DFT results

| Formula | Space group | System | Functional | Remark | Result | lab value |
|---|---|---|---|---|---|---|
| ZrCd2 | Fd-3m | on the lattice of ZrZn2 | PBEsol | - | density of states within about 0.2 eV of the Fermi level 1.227 states/eV per atom; shear modulus (Hill average) 103.7 GPa; Young's modulus (Hill average) 278.0 GPa; elastic constant C11 424.6 GPa; elastic constant C12 221.6 GPa; elastic constant C44 105.3 GPa | - |
| Zr2TiC | P63/mmc | +1.6% biaxial strain in the (0001) plane | PBEsol | - | density of states within about 0.2 eV of the Fermi level 0.633 states/eV per atom; energy relative to the unstrained cell 7.755 meV/atom; mean in-plane stress, positive in tension 4.622 GPa | - |
| hexagonal TiReS4 | P-6m2 | using the TiReSe4 cell parameters | LDA | - | density of states within about 0.2 eV of the Fermi level 0.565 states/eV per atom; largest spin moment on one atom 0.000 μB | - |
| tetragonal Sr2RuSnO6 | I4/m | uniaxially strained by +1% along [001] | optB86b-vdW | - | density of states within about 0.2 eV of the Fermi level 0.513 states/eV per atom; spin polarisation near the Fermi level -99.59 %; largest spin moment on one atom 1.387 μB | - |
| rhombohedral WPtS4 | R3m | - | GFN1-xTB (tight binding) | doubtful: it relaxed to a cell whose proportions differ from the given one's by over 8% | density of states within about 0.2 eV of the Fermi level 0.562 states/eV per atom | - |
| fcc Co | - | - | PBE | - | density of states within about 0.2 eV of the Fermi level 1.121 states/eV per atom; mean Fermi velocity 3.838 10⁵ m/s; spin polarisation near the Fermi level -73.62 %; largest spin moment on one atom 1.625 μB | Co (cubic close-packed (fcc), nanocrystalline, Fm-3m): ordered moment 1.8 μB (film, 21.6 nm, for Co, 300 K, SQUID magnetometry) |
| hcp Ru | - | - | MS2 | - | density of states within about 0.2 eV of the Fermi level 0.762 states/eV per atom; mean Fermi velocity 6.939 10⁵ m/s | - |
| trigonal AgIr3Ni2 | P3m1 | - | PBEsol | - | density of states within about 0.2 eV of the Fermi level 1.309 states/eV per atom; spin polarisation near the Fermi level -13.61 %; largest spin moment on one atom 0.686 μB | - |
| trigonal In2AlAsSb2 | P3m1 | using the Ga2AlAsSb2 cell parameters | PBE | - | density of states within about 0.2 eV of the Fermi level 0.039 states/eV per atom | - |
| hexagonal ScAuSi | P-6m2 | -0.5% biaxial strain parallel to (0001) | SCAN | doubtful: the average over energy may be far from the value at the Fermi level itself, and can even change the other way | density of states within about 0.2 eV of the Fermi level 0.251 states/eV per atom | - |
| monoclinic ordered PtGe0.25Si0.75 | Pm | +0.5% biaxial strain parallel to (010) | PBE+rVV10L | - | density of states within about 0.2 eV of the Fermi level 0.235 states/eV per atom | - |
| α-Pt2Si | - | uniaxially strained by +1% along [001] | rSCAN | - | density of states within about 0.2 eV of the Fermi level 0.234 states/eV per atom; mean Fermi velocity 11.39 10⁵ m/s | - |
| hexagonal BaBi2 | P6/mmm | using the BaSb2 cell parameters | LAK | - | density of states within about 0.2 eV of the Fermi level 0.550 states/eV per atom | - |
| trigonal MnNbP2 | P-3m1 | - | rSCAN | - | density of states within about 0.2 eV of the Fermi level 0.574 states/eV per atom; mean Fermi velocity 3.659 10⁵ m/s; spin polarisation near the Fermi level -29.99 %; largest spin moment on one atom 2.724 μB | - |
| B2 LiMg | - | - | WC | - | density of states within about 0.2 eV of the Fermi level 0.415 states/eV per atom; mean Fermi velocity 9.219 10⁵ m/s | - |
| YTl2GaSe4 | P2/m | on the lattice of ScTl2GaSe4 | PBEsol | - | density of states within about 0.2 eV of the Fermi level 0.099 states/eV per atom | - |
| tetragonal TaMo2W4Al | P4/mmm | - | PBE | - | density of states within about 0.2 eV of the Fermi level 0.770 states/eV per atom | - |
| BaGeO2S | P4/mmm | - | PBEsol | doubtful | density of states within about 0.2 eV of the Fermi level 0.240 states/eV per atom | - |
| tetragonal Fe2Co3Pt3 | P-4m2 | +1.5% [001]/[100] shear strain | PBEsol | - | density of states within about 0.2 eV of the Fermi level 0.842 states/eV per atom; spin polarisation near the Fermi level -43.10 %; largest spin moment on one atom 2.954 μB; energy relative to the unstrained cell 1.264 meV/atom; shear stress 2.117 GPa | - |
| trigonal HfTiSSe3 | P3m1 | - | PBE+D3(BJ) | - | density of states within about 0.2 eV of the Fermi level 0.158 states/eV per atom | - |
| orthorhombic ordered PbGe0.5Si2.5 | Cmm2 | - | LDA | doubtful | density of states within about 0.2 eV of the Fermi level 0.082 states/eV per atom | - |
| AgPd2AuSn2 | P3m1 | - | PBE | - | density of states within about 0.2 eV of the Fermi level 0.328 states/eV per atom | - |
| CuNiCl4 | Cmmm | on the lattice of CuFeCl4 | AM05 | doubtful: it relaxed to a cell whose proportions differ from the given one's by over 8% | density of states within about 0.2 eV of the Fermi level 0.748 states/eV per atom; spin polarisation near the Fermi level 42.87 %; largest spin moment on one atom 0.916 μB | - |
| orthorhombic MnPtCoNi5 | Pmmm | - | PBEsol | - | density of states within about 0.2 eV of the Fermi level 1.336 states/eV per atom; spin polarisation near the Fermi level -31.66 %; largest spin moment on one atom 3.106 μB | - |